Computed values

compound & symmetry & case & functional & K_0 [GPa] & expt. \\
\hline
BaI2 & Fm-3m, #225 & - & PET-MAD-S 1.6 (machine-learned potential) & 21 & - \\
cubic Na3PSe4 & I-43m & - & DFT-LDA & 28 & - \\
ZrCu2Al & Fm-3m, #225 & in the ZrCu2Cd lattice & MACE-MPA-0 (machine-learned potential) & 91 & - \\
B1 YN & - & - & DFT (PBEsol) & 172 & - \\
Cd2PbP2 & P-4m2, #115 & in the Mg2PbP2 lattice & PET-MAD-S 1.6 (machine-learned potential) & 75 & - \\
B2 YZn & Pm-3m, #221 & - & DFT (PBE) & 60 & bulk modulus 64.2 GPa (single crystal, from single-crystal elastic constants) \\
Ba3ZrSn2O9 & Cmmm & - & rigid-ion Morse (force field) & 162 & - \\
NbAs & I41md, #109 & - & DFT (PBE) & 161 & bulk modulus 180 GPa (tetragonal, high-pressure XRD) \\
ZrSSe & P3m1, #156 & - & PBE+D3(BJ) & 38 & - \\
In2GaN3 & P3m1 & - & r2SCAN meta-GGA & 152 & - \\
NbSn3S6Se2 & Cm, #8 & - & MACE-MPA-0 (machine-learned potential) & 34 & - \\
Pd3Pt & Pm-3m, #221 & in the Fe3Pt lattice & DFT (PBE) & 425 & - \\
ordered InP0.2As0.8 & Cm, #8 & - & GFN1-xTB (tight binding) & 55 & - \\
Zr2RuN3 & P-3m1 & - & PET-OMat-S (machine-learned potential) & 262 & - \\
Na2BaNBr & P4/mmm & - & PET-OMat-S (machine-learned potential) & 28 & - \\
SMoO6 & P4/mmm, #123 & - & MACE-MPA-0 (machine-learned potential) & 186 & - \\
WVGe2Si2 & P4mm, #99 & - & MACE-MPA-0 (machine-learned potential) & 168 & - \\
Zr3GeO8 & R-3m, #166 & - & rigid-ion Morse (force field) & 293 & - \\
HgS & P63mc, #186 & input structure: variant 2 in space group P63mc & PET-OMat-S (machine-learned potential) & 48 & HgS (P3221): bulk modulus 19.4 GPa (powder, high-pressure X-ray diffraction to 20 GPa) \\
MgZnIn4O8 & F-43m, #216 & - & SevenNet-0 (machine-learned potential) & 131 & - \\
NiIn2 & Fm-3m, #225 & - & PET-OMat-S (machine-learned potential) & 74 & - \\
Ni2ZnPb & Fm-3m & - & DFT (PBEsol) & 130 & - \\
NbTa3Si4 & Pmm2 & - & PET-OMAD-S (machine-learned potential) & 178 & - \\
HfSe2 & P21/c, #14 & - & PBE+D3(BJ) & 63 & - \\
Fe2Co3PtNi2 & Pmmm, #47 & - & PET-OMat-S (machine-learned potential) & 180 & - \\
Mg3Cd3SeTe5 & P3m1, #156 & - & PET-MAD-S 1.6 (machine-learned potential) & 37 & - \\
Ba2TiSnO6 & Fm-3m & - & SevenNet-l3i5 (machine-learned potential) & 150 & - \\
α-W & - & - & DFT (PBE) & 304 & bulk modulus 323.2 GPa (bcc) \\
Hf2PtNiSi2 & P21/m, #11 & - & MACE-MPA-0 (machine-learned potential) & 187 & - \\
fcc Ag & - & - & DFT (PBE) & 88 & bulk modulus 101.2 GPa (single crystal, from literature single-crystal elastic constants) \\
ordered Ge0.5Si0.5O2 & Cmmm, #65 & - & PET-MAD-S 1.6 (machine-learned potential) & 267 & - \\
In3PAs2 & C222, #21 & - & GFN1-xTB (tight binding) & 58 & - \\